Simulation summary

- ordered Si$_{0.5}$Sn$_{0.5}$ (100) surface in Pmna, slab thickness 4.2 Å, H-passivated: DFT-PBEsol ionization potential 4.95 eV
- PtSe2Br2 in C2/m, sheet, 1 layer: rVV10 ionization potential 6.11 eV
- Na$_{3}$NbSe$_{4}$ (001) surface in I$\bar{4}$3m, 11.0 Å slab: DFT-PBEsol ionization potential 5.75 eV
- Cs$_{5}$HBr$_{4}$ (110) surface in I4/mmm, 10.7 Å slab: HISS+SOC ionization potential 4.58 eV
- InLi2RbCl6 in #148, (11-20) surface, 6.4 Å thick film: DFT-PBEsol ionization potential 7.14 eV
- Ga$_{2}$AlN$_{3}$ (110) surface in C222$_{1}$, 12.7 Å slab: DFT (LDA) ionization potential 6.03 eV
- PbCdSnS3 in P3m1, (11-20) surface, 8.1 Å film: MS0 ionization potential 4.89 eV
- MgZn2Te3 in I-4m2, (100) surface, 4.4 Å film: HISS ionization potential 6.35 eV
- ordered In$_{0.8}$Ga$_{0.2}$P (100) surface in I$\bar{4}$m2, 4.1 Å slab: DFT-r2SCAN ionization potential 5.57 eV
- ordered Cd$_{0.8}$Zn$_{0.2}$S$_{0.8}$Se$_{0.2}$ (100) surface in Imm2, 8.1 Å slab: DFT-HSE06 ionization potential 6.35 eV
- SbTeBr in P3m1, freestanding sheet, 2 layers thick: LAK (remark: doubtful) ionization potential 6.46 eV
- RbClF (001) surface in I4/mmm, 9.2 Å slab: rSCAN ionization potential 6.08 eV
- lead selenide (10$\bar{1}$0) surface in P6$_{3}$/mmc, 14.6 Å slab: DFT (LDA) ionization potential 4.84 eV
- CaSbO$_{4}$ (100) surface in P$\bar{1}$, 15.4 Å slab: DFT (LDA) ionization potential 6.74 eV
- ordered CdS$_{0.8}$Te$_{0.2}$ (100) surface in I$\bar{4}$m2, 6.3 Å slab: DFT-HSE06 ionization potential 5.66 eV
- dicopper tin trisulfide (010) surface in Imm2, 11.4 Å slab: HSEsol (remark: doubtful: this k-mesh is coarse for a metal) ionization potential 5.44 eV [experimental value: Cu2SnS3 (Cc): ionisation energy = 5.18 eV (powder, photoemission yield spectroscopy)]
- FrK$_{2}$NbO$_{4}$ (100) surface in I$\bar{4}$2m, 6.5 Å slab: DFT-HSE06 ionization potential 5.84 eV
- Sn$_{3}$P$_{4}$ (11$\bar{2}$0) surface in R$\bar{3}$m, 10.2 Å slab: HISS ionization potential 4.88 eV
- MgCd2Te3 in Cc, (010) surface, 20.6 Å film: rMS-RPBEl ionization potential 5.37 eV
- BaZnO2 in Pnma, (100) surface, 9.0 Å film: r2SCAN+SOC ionization potential 3.21 eV
- ordered BaSe$_{0.5}$Te$_{0.5}$ (001) surface in Pmmn, 9.6 Å slab: HSEsol ionization potential 4.58 eV
- Pb5S4Se in I4/m, (001) surface, 11.9 Å film: DFT-HSE06 ionization potential 4.98 eV
- tungsten ditelluride in P$\bar{6}$m2, freestanding sheet, 2 layers thick: rVV10 ionization potential 4.83 eV
- Na$_{4}$TlI$_{5}$ (010) surface in Immm, 13.2 Å slab: HSEsol ionization potential 6.14 eV
- BaPbCl$_{4}$ (101) surface in P4/mmm, 4.1 Å slab: DFT-PBEsol ionization potential 6.82 eV
- CsGaCl$_{3}$ (010) surface in P$\bar{1}$, 6.6 Å slab: DFT-PBEsol ionization potential 5.86 eV
- Pb$_{4}$SnSe$_{2}$Te$_{3}$ (010) surface in Imm2, 12.6 Å slab: DFT-PBEsol ionization potential 4.37 eV
- K$_{2}$CdSnS$_{4}$ (001) surface in I$\bar{4}$2m, 16.8 Å slab: vdW-DF-cx ionization potential 5.76 eV
- KZnSb (11$\bar{2}$0) surface in P$\bar{6}$m2, 6.7 Å slab: DFT (LDA) ionization potential 3.88 eV
- RbBeF$_{3}$ (001) surface in P2$_{1}$2$_{1}$2$_{1}$, 18.8 Å slab: HSEsol ionization potential 8.87 eV
- HgZnTe2 in Pna21, (100) surface, 7.7 Å film: DFT-PBEsol ionization potential 5.08 eV
- LaAuS$_{2}$ (010) surface in C2/m, 11.5 Å slab: DFT-r2SCAN ionization potential 5.14 eV